Simulation summary

Si2CSn (Fmm2), -3% biaxial strain in the (010) plane; HSE06; volume 17.7 Å³/atom
KRhSe2 (R-3m); r2SCAN-L; volume 23.1 Å³/atom
K₂HgSnSe₄ (I4̄2m, No. 121); r2SCAN; volume 29.1 Å³/atom; vs experimental value: volume 28.27 Å³/atom (diffraction)
Ca₂Zn (I4/mcm, No. 140); PBEsol; volume 29.7 Å³/atom
Na₂TlInCl₄ (P2/m, No. 10); LDA; volume 25.0 Å³/atom
hcp Rh (P6₃/mmc, No. 194); LDA; volume 13.3 Å³/atom; vs experimental value: Rh (Fm-3m): volume 13.75 Å³/atom (diffraction)
In₄BSb₅ (Imm2, No. 44), ε_biax = -0.5% in the (001) plane; PET-OMAD-S (machine-learned potential); volume 30.3 Å³/atom
CaTe (P6₃/mmc, No. 194), at 1.5 GPa, starting from the wurtzite structure; r2SCAN; volume 38.1 Å³/atom; vs experimental value: CaTe (Fm-3m) at ambient pressure: volume 31.93 Å³/atom (diffraction)
Cu2CdI4 (P-42m); PBEsol; volume 31.8 Å³/atom
SrPbFeTaO₆ (F4̄3m, No. 216); SCAN (remark: not the ground state); volume 12.6 Å³/atom
HfSnS₂Se₂ (Imm2, No. 44); r2SCAN; volume 25.3 Å³/atom
ordered Sr₀.₂₅Ca₀.₇₅Hg₂ (Cm, No. 8); r2SCAN (remark: doubtful); volume 26.0 Å³/atom
A15 Zr₃Au (Pm3̄n, No. 223); r2SCAN; volume 20.9 Å³/atom; vs experimental value: volume 20.64 Å³/atom (diffraction)
ZrTiCoPd (P4mm, No. 99); r2SCAN; volume 15.5 Å³/atom
LiCNS (R3m, No. 160); LDA; volume 18.8 Å³/atom
LiZn₂GaAl (I4̄m2, No. 119); r2SCAN+SOC; volume 17.3 Å³/atom
Tl₃Ga₃SeS₂Te₃ (P1, No. 1); r2SCAN+D3(BJ); volume 29.5 Å³/atom
W₂PtIr (Amm2, No. 38); r2SCAN+SOC; volume 15.1 Å³/atom
tetragonal GeO₂; rigid-ion Morse (force field); volume 9.4 Å³/atom; vs experimental value: volume 9.20 Å³/atom (diffraction)
CoO (Cmc2₁, No. 36); HSE12s (remark: doubtful: it relaxed to a cell whose proportions differ from the given one's by over 8%); volume 12.0 Å³/atom; vs experimental value: CoO (Fm-3m): volume 9.65 Å³/atom (diffraction)
L11 PtCu, ε_biax = +1.5% in the (112̄0) plane; PET-OMAD-S (machine-learned potential); volume 13.6 Å³/atom
AgHg₂GaSe₄ (I4̄2m, No. 121); PET-OMAD-S (machine-learned potential); volume 26.5 Å³/atom
Cs₂Mg₂CuAgSe₄ (C2/m, No. 12); WC; volume 28.4 Å³/atom
NbZrCN (R3m, No. 160); r2SCAN+SOC; volume 11.7 Å³/atom
ordered Cd₀.₂Zn₀.₈Te (R3m, No. 160); r2SCAN; volume 29.8 Å³/atom
CaWO₄ (I4₁/a, No. 88); LDA; volume 12.2 Å³/atom; vs experimental value: volume 13.02 Å³/atom (298 K, diffraction)
GaB₄P₅ (R3m, No. 160); PET-OMat-S (machine-learned potential); volume 13.3 Å³/atom
Ni₂CuZn₄ (I4/mmm, No. 139); LDA; volume 12.6 Å³/atom
BiSbSe₂Te (P2₁/m, No. 11); vdW-DF-cx; volume 29.2 Å³/atom
CuAu-ordered Ga₀.₅Al₀.₅N, at p = 7.5 GPa; PBEsol; volume 10.6 Å³/atom
ScZr2Zn6 (P6/mmm); PBEsol; volume 16.6 Å³/atom
SrCa₄CdSe₆ (C2/m, No. 12); PBEsol; volume 25.6 Å³/atom